First-principles data

| Formula | Symmetry | System | experiment | Theory | Volume [Å³/atom] |
|---|---|---|---|---|---|
| Bi$_{2}$S$_{2}$Te | #139 | - | - | HSEsol | 26.4 |
| CuAu$_{2}$Ge$_{4}$ | #166 | - | - | r2SCAN+rVV10 | 18.4 |
| C$_{28}$H$_{20}$N$_{2}$O$_{2}$S$_{2}$ | #14 | at 2 GPa | C28H20N2O2S2 (P21/c) at ambient pressure: volume = 10.08 Å³/atom (123 K, diffraction) | PET-MAD-S 1.6+D3(BJ) (machine-learned potential) | 8.8 |
| In$_{12}$AuPtSr$_{2}$ | #139 | - | - | AM05 | 25.9 |
| Hg$_{2}$GeTe$_{4}$ | #82 | -2% biaxial strain in the (100) plane | - | HSE06 | 32.8 |
| V$_{3}$Cr | #129 | - | - | SevenNet-l3i5 (machine-learned potential) | 12.9 |
| ZrSc$_{4}$N$_{5}$ | #87 | +0.5% biaxial strain in the (100) plane | - | PET-MAD-S 1.6 (machine-learned potential) | 11.5 |
| WHf$_{8}$ | #139 | - | - | GGA-PBEsol | 20.7 |
| Bi$_{2}$ZnBa$_{2}$ | #36 | - | Bi2ZnBa2 (Ibam): volume = 36.96 Å³/atom (200 K, diffraction) | GGA-PBEsol | 36.9 |
| In$_{2}$CuNi$_{2}$ | #164 | +3% biaxial strain in the (0001) plane | - | r²SCAN | 16.4 |
| Ta$_{6}$O | #12 | at 9 GPa | - | PET-MAD-S 1.6 (machine-learned potential) | 15.6 |
| lead telluride | #194 | +2% uniaxial strain along [0001] | unstrained PbTe (Fm-3m): volume = 33.90 Å³/atom (diffraction) | LDA | 33.6 |
| HfZnCu$_{2}$S$_{4}$ | #31 | - | - | PET-OMat-S+D3(BJ) (machine-learned potential) | 19.4 |
| NiPt$_{2}$Fe | #123 | -0.5% uniaxial strain along [100] | - | MACE-MPA-0 (machine-learned potential) | 13.8 |
| MgGaInO$_{4}$ | #160 | -0.8% biaxial strain in the (0001) plane | - | r²SCAN | 11.5 |
| palladium(II) fluoride | #225 | - | PdF2 (P42/mnm): volume = 13.87 Å³/atom (diffraction) | rSCAN | 12.1 |
| RuCoSi4 | R-3m | at 15 GPa | - | GGA-PBEsol | 12.7 |
| PtY$_{2}$ | #62 | - | - | PET-MAD-S 1.6 (machine-learned potential) | 24.9 |
| Bi$_{4}$Te$_{3}$ | #166 | - | - | r2SCAN+D3(BJ) | 35.0 |
| Zn$_{2}$Rh$_{4}$TiMg | #123 | - | - | GGA-PBEsol | 13.7 |
| CdZn4S2Se3 | R3m | -1.2% biaxial strain in the (0001) plane | - | PET-OMat-S (machine-learned potential) | 23.0 |
| WNbZr$_{2}$S$_{8}$ | #44 | - | - | HSE06+D3(BJ) | 19.3 |
| ZnBeTe$_{2}$ | #115 | +1.5% biaxial strain in the (001) plane | - | PET-OMat-S+D3(BJ) (machine-learned potential) | 25.2 |
| InAgAuCo | #119 | at 6 GPa | - | SCAN | 16.0 |